Computed values

Formula; Symmetry; Case; Theory; Remark; Result; measured
ordered InSb0.5P0.5; P-4m2; at the lattice parameters of In2AsP; WC; without LO-TO splitting; top zone-centre optical mode 330 1/cm; -
AlIn3Sb2As2; C2; (100) biaxial strain, ε∥ = +1.6%, ε⊥ = 0; HSE06 hybrid DFT; -; theoretical min. direct gap 0.352 eV; -
NbCrS2O10; P4; uniaxially strained by +3% along [100]; GGA-PBEsol; -; volume per atom 11.6 Å³ per atom; -
PbCa3F8; P4/mmm; -; GGA-PBE; -; B0 74 GPa; -
TaWCSi; R3m; -; GGA-PBE; -; "N(E) within ~0.2 eV of EF 0.727 states/eV per atom; Fermi velocity averaged over the Fermi surface 4.165 10⁵ m/s"; -
CrNaO2; C2/m; -; RPBE; -; "hole conductivity effective mass (directional harmonic mean) 2.372 m_e; highest spin moment of any atom 2.623 μB"; -
Ag4NBr; P-43m; -; GGA-PBEsol; -; conduction-band effective mass 0.24 m_e; -
SrGeO2; -; two-dimensional crystal; HSE06 hybrid DFT; -; theoretical band-gap energy 2.93 eV; -
MnFeNi6; P4/mmm; -; optB86b-vdW; doubtful: it includes the strain energy of another functional's geometry; formation energy from the elements -0.09 eV atom⁻¹; -
MgO; Fm-3m; uniaxially strained by -0.75% along [110]; PBE+D3(BJ); -; conduction-band effective mass 0.35 m_e; -
Fe2Rb2As2O7; Imm2; -; r2SCAN meta-GGA; -; net magnetization 0.00 μB/atom; -
Au2FeMn; Pmmm; -; GGA-PBEsol; -; "crystal density 14.06 g/cm³; ⟨dNN⟩ 2.694 Å; unit-cell parameter a 2.912 Å; lattice constant b 3.488 Å; c 5.867 Å; average of the 12 shortest interatomic distances from the Au site 2.777 Å"; -
α-WSi2; -; +2% strain along [001], no Poisson relaxation; PET-OMat-S (machine-learned potential); -; frequency of the lowest Γ-point optical mode (negative values denote imaginary frequencies) 249.6 1/cm; -
Na2H4NiSe2O10; P-1; -; GGA-PBEsol; -; theoretical band-gap energy 1.24 eV; -
CoLi2Cl4; Cmmm; -3% equibiaxial strain in (001); GGA-PBE; -; net magnetization 0.43 μB/atom; unstrained CoLi2Cl4 (Cmmm): saturation moment per atom = 0.34 μB (powder, in a saturating field, 2.5 K, SQUID magnetisation at 70 kOe)
Sr3CoVO7; Aea2; -; PBE+U; -; formation energy from the elements -2.64 eV atom⁻¹; -